Simulation summary

crystal & space group & case & functional & remark & result & experimental value \\
\hline
tetragonal trirutile CrTa₂O₆ & - & - & r2SCAN+U & - & mean atomic volume 11 Å^3/atom & volume = 11.64 Å³/atom (diffraction) \\
(100)-oriented TmNiBi surface & F4̄3m & top layer Ni, then TmBi, from the bulk band edges & HSE & 4f levels left out & ionization energy 3.6 eV & - \\
(001)-oriented YCuHfS₄ surface & Imma & top layer Cu, then 2 S, from the bulk band edges & r²SCAN & - & electron affinity χ 4.8 eV & - \\
γ-barium metaphosphate & - & neutral vacant Ba site (Va_Ba), Ba-rich limit & r²SCAN & - & E_form 13.0 eV & - \\
MgCdSi₂As₄ & I4̄ & interstitial H (Hᵢ), at the defect's most favorable μ limit & r2SCAN with HSE06 band edges & - & defect formation energy at mid-gap 1.72 eV & - \\
(011)-oriented PbC₂O₄·2H₂O surface & Pnma & top layer H (out of OH), then O (out of OH) and H & r2SCAN+rVV10 & - & outward displacement of the outermost H atoms relative to the slab centre -0.71 Å & - \\
Sr₂ZnS₃ & Pnma & Sr-on-Zn antisite defect (Sr_Zn) & r2SCAN with HSE06 band edges & - & (+/0) thermodynamic transition level above the valence band edge 0.33 eV; (+/0) thermodynamic transition level below the conduction band edge 3.05 eV & - \\
chalcopyrite silver thioaluminate & - & Ag–Al antisite pair, charge: 0 & r²SCAN & - & ΔE for site exchange of a nearby atom pair 2.16 eV & - \\
SrBiO2Br & Cmcm & Bi vacancy, in the growth that favours it most & r2SCAN with HSE06 band edges & - & defect formation energy at mid-gap 2.90 eV & - \\
In₃AlN₄ & Cm & N-on-Al antisite defect (N_Al) & DD-RSH-CAM & - & (2+/+) thermodynamic transition level above the valence band edge 1.29 eV; (2+/+) thermodynamic transition level below the conduction band edge 0.24 eV & - \\
AgCuIn₂S₄ & I4̄ & neutral vacant Ag site (Va_Ag), Ag-rich limit & r²SCAN & - & unrelaxed defect formation energy 0.83 eV & - \\
zinc monoxide & - & Na-In pair (Na_Zn–In_Zn) & r²SCAN & - & energy of the lowest-lying structure found with net charge 0 and pair distance 4.56 Å, referenced to the closest pair 0.13 eV & - \\
Sr₂Bi₂O₇ & Imma & native Bi interstitial (Biᵢ) & r2SCAN with HSE06 band edges & further charges may be stable & (5+/4+) thermodynamic transition level above the valence band edge 0.83 eV; (5+/4+) thermodynamic transition level below the conduction band edge 0.84 eV; (4+/3+) thermodynamic transition level above the valence band edge 1.00 eV; (4+/3+) thermodynamic transition level below the conduction band edge 0.67 eV; (3+/2+) thermodynamic transition level above the valence band edge 1.20 eV; (3+/2+) thermodynamic transition level below the conduction band edge 0.47 eV & - \\
alpha-diarsenic tritelluride & - & - & r2SCAN+rVV10 & - & E_hull 0.0 meV atom⁻¹; cohesive energy Ec 2.73 eV per atom; crystallographic density Dx 6.04 g/cm^3; SOC-corrected formation energy -0.003 eV per atom & cohesive energy = 2.64 eV per atom (heats of formation), density = 6 g/cm³ (300 K), formation enthalpy = -9 kcal/mol (298 K) \\
diamond-cubic Ge & Fd-3m & interstitial Ru & r2SCAN with HSE06 band edges & further charges may be stable & unpaired electron count at charge -1 1 & - \\
iridium & - & interstitial He diffusion & r²SCAN & - & migration barrier for 3D diffusion 0.16 eV & - \\
ZrCuSiAs-type LaZnAsO & P4/nmm & (101) surface, ending in La over ZnO, from the bulk band edges & r²SCAN & - & ionization energy 2.8 eV & - \\
Sc₁.₅Zr₁.₅Fe₂Si₃ & Cmcm & random solid solution & r²SCAN & - & E_mix 8.7 meV atom⁻¹; interaction parameter of mixing Ω_mix 0.093 eV per shared site; crystallographic density Dx 5.19 g/cm^3; volume expansion relative to Vegard's rule 0.0 % & - \\
(310)-oriented Cd₂ZnSe₂S surface & Cmc2₁ & top layer CdSe, then CdZnSeS, from the bulk band edges & r2SCAN+rVV10 & - & ionization energy 6.1 eV & - \\
(101)-oriented CaLa₂Cu₂O₆ surface & I4/mmm & top layer CuO, then O, from the bulk band edges & r²SCAN & - & ionization energy 4.2 eV & - \\
C6H10N8O12Sr & C2/c & - & r2SCAN+rVV10 & - & exfoliation energy normalised by in-plane area 46.9 meV/Å²; energy of exfoliation 65 meV atom⁻¹; exfoliation energy without layer relaxation 61.6 meV/Å²; monolayer ionization energy 8.21 eV & - \\
indium monoantimonide & - & neutral vacant Sb site (Va_Sb), Sb-rich limit & r2SCAN+rVV10 & - & E_form 2.9 eV & - \\
Ag₂In₂SeS₃ & C2 & substitutional Ni impurity at the In site (Ni_In) & r2SCAN+rVV10 with HSE06 band edges & - & emission FWHM at 300 K for hole capture in charge state -1 0.22 eV & - \\
(210)-oriented cubic antiperovskite potassium auride oxide surface & - & top layer a half layer of KAu, then K₂O & r2SCAN+rVV10 & - & surface energy σ 0.4 J m⁻² & - \\
(110)-oriented Zr₈O₃N surface & C2/m & top layer 2 O, then 2 Zr and, on the other side, top layer 2 Zr, then 2 Zr and ON & r²SCAN & - & average surface energy of the two slab faces 1.89 J m⁻²; tensile surface stress averaged over both faces and all in-plane directions 1.5 N/m & - \\
monoclinic aluminum orthoniobate & - & substitutional Mg impurity at the Al site (Mg_Al), at the defect's most favorable μ limit & r2SCAN with HSE06 band edges & further charges may be stable & defect formation energy at mid-gap 1.16 eV & - \\
(131)-oriented beta-iron tetraphosphide surface & C2/c & top layer P, then P and Fe, from the bulk band edges & HSE & - & electron affinity χ 4.1 eV & - \\
CuAu-type InGaAs₂ & - & vacant As site (Va_As), ordered alloy phase & HSE & shallow levels aren't counted & sole stable charge state q 1 e & - \\
Sr2BiV3O11 & P-1 & (100) surface, ending in O over O & r²SCAN & - & tensile surface stress τ averaged over in-plane directions 0.9 N/m & - \\
Ba4Ti11O26 & P1 & - & r²SCAN & - & shortest Ti–O distance 1.68 Å; shortest Ba–O distance 2.59 Å & - \\
FrSc(SeO₄)₂ & P3̄ & native Fr interstitial (Frᵢ), at the chemical potentials of the host's decomposition phases & r2SCAN with HSE06 band edges & - & charge-state +1 formation energy (EF at the VB maximum) -1.42 eV; charge-state 0 formation energy (EF at the VB maximum) 3.10 eV; charge-state -1 formation energy (EF at the VB maximum) 7.17 eV & - \\
(010)-oriented K₂PdAs₂ surface & Cmcm & top layer K, then 2 As, from the bulk band edges & r2SCAN+rVV10 & - & electron affinity χ 1.1 eV & - \\